Simulation summary

crystal & space group & system & functional & remark & result & measured \\
\hline
B2 NiAl & Pm-3m & - & optB88-vdW & - & N(E) within ~0.4 eV of EF 0.433 states/eV per atom & - \\
BaPtAl6 & P4/mmm & - & M06-SX & - & N(E) within ~0.4 eV of EF 0.226 states/eV per atom & - \\
tetragonal TaMn2Ga & P4/mmm & - & r2SCAN & - & N(E) within ~0.4 eV of EF 0.614 states/eV per atom; spin polarization near EF -11.64 %; maximum local spin moment 2.110 μ_B & - \\
hexagonal Ti6PtSn2 & P-62m & neutral antisite platinum on the titanium sublattice (PtTi) (14-fold site), 27-site supercell & HSE06 & - & N(E) within ~0.4 eV of EF 0.685 states/eV per atom & - \\
rhombohedral AgInSeTe & R3m & arsenic at the tellurium position (AsTe), substitution level 1/7 & SG4 & - & N(E) within ~0.4 eV of EF 0.282 states/eV per atom & - \\
orthorhombic Zr4C3O & Cmmm & neutral interstitial hydrogen atom (H_i), 32-site supercell & r2SCAN & - & max. displacement of host atoms 0.257 Å & - \\
Ca2Mg4Zn & - & (0001)-oriented film, approximately 15 Å thick, indexed in the ordered unit cell, with Li on the outermost Mg sites & HSE06 & - & theoretical band gap Eg 0.00 eV & - \\
CdI2 & P-3m1 & sheet, 2 layers & LDA & - & theoretical direct gap Eg,dir 2.468 eV & CdI2 (P63mc): smallest direct gap 3.8 eV (at an unstated temperature, by optical reflectivity, on a single crystal) \\
trigonal MgInVCl6 & P312 & neutral vanadium self-interstitial, 27-site supercell & r2SCAN+rVV10 & - & N(E) within ~0.4 eV of EF 0.274 states/eV per atom; spin polarization near EF 99.57 %; cell spin magnetic moment 11 μ_B; maximum local spin moment 2.438 μ_B & - \\
orthorhombic MgCu2SiS2Se2(110) surface & Fmm2 & 13.8 Å thick film & PBEsol & - & electron affinity (EA) 4.41 eV & - \\
Ga3AlN4 & Fmm2 & Sn substituting for Al, 1 in 4 & r2SCAN & - & lattice parameter a 6.387 Å; lattice parameter b 12.77 Å; c-axis lattice parameter 9.029 Å; doped-site bond distance d_avg, averaged over the 4 nearest neighbours 2.084 Å; lattice volume change on a per-atom basis 3.389 % & - \\
monoclinic LaTlInBiSe4 & P2/m & - & rSCAN & doubtful: it includes the strain energy of another functional's geometry & formation energy from the elements -1.02 eV per atom & - \\
Cs2PbCd2Se4 & C2/m & - & DD-r2SCANH & - & theoretical band gap Eg 2.63 eV & - \\
hexagonal Nb5Si3 & P63/mcm & - & SCAN+rVV10 & - & N(E) within ~0.4 eV of EF 0.654 states/eV per atom & - \\
hexagonal Ti2In & P63/mmc & - & SevenNet-0 (machine-learned potential) & without LO-TO splitting & highest optical phonon frequency at Γ 231 cm-1 & - \\
rhombohedral Y8C3NS4 & R-3m & neutral carbon vacancy (VC), 32-site supercell & r2SCAN & - & N(E) within ~0.4 eV of EF 0.248 states/eV per atom & - \\